First-principles data

At the DFT (r2SCAN) level, TiAg (I41/amd) shows an atomic volume of 17.3 A^3/atom. In experiments on TiAg (P4/mmm), the volume is 17.17 Å³/atom (diffraction).
According to DFT (PBEsol), BaWPO₆ (P312, trigonal) has an atomic volume of 13.6 A^3/atom.
According to PET-OMat-S (machine-learned potential), Pd<sub>3</sub>Pt<sub>2</sub>CoMn<sub>2</sub> (Amm2) has an atomic volume of 14.6 A^3/atom.
According to LAK, In2AlN3 (P3m1) has an atomic volume of 14.3 A^3/atom.
At the PBEsol+SOC level, AlTaK<sub>2</sub>O<sub>6</sub> (P4/mmm) (P4/mmm chemical order, 67% hetero-pairs) shows an atomic volume of 11.9 A^3/atom.
At the CHGNet 0.3.0 (machine-learned potential) level, SrN (C2/m) shows an atomic volume of 22.6 A^3/atom.
According to DFT (PBEsol), KAgC2 (P42/mmc) (remark: doubtful: two programs disagree under PBEsol) has an atomic volume of 24.0 A^3/atom.
According to DFT (r2SCAN), ZnRu<sub>3</sub>Hf<sub>4</sub> (P4/mmm) (at 4 GPa) has an atomic volume of 16.7 A^3/atom.
At the DFT (PBEsol) level, RuCo3Ni3 (R3m) shows an atomic volume of 10.9 A^3/atom.
At the PET-OMat-S (machine-learned potential) level, PdCo<sub>2</sub>CrN (P4/mmm) (+0.8% [001] uniaxial strain) shows an atomic volume of 11.1 A^3/atom.
According to DFT (PBEsol), Al<sub>3</sub>AgTi (P3m1) has an atomic volume of 17.8 A^3/atom.
At the HSEsol level, Heusler FeCo<sub>2</sub>Si shows an atomic volume of 10.8 A^3/atom.
According to DFT (PBEsol), CrVTi<sub>3</sub>N<sub>5</sub> (R3m) (biaxial ε<sub>∥</sub> = -1%, (0001) plane) has an atomic volume of 8.8 A^3/atom.
At the PET-OMat-S (machine-learned potential) level, BaSrMg2In6 (C222) (-1.5% biaxial strain in the (001) plane) shows an atomic volume of 29.1 A^3/atom.
According to PET-MAD-S 1.6 (machine-learned potential), RuTaP (Pnma) has an atomic volume of 13.9 A^3/atom.
At the PET-OMat-S (machine-learned potential) level, In<sub>3</sub>Cu<sub>4</sub>Mn (P3m1) shows an atomic volume of 17.3 A^3/atom.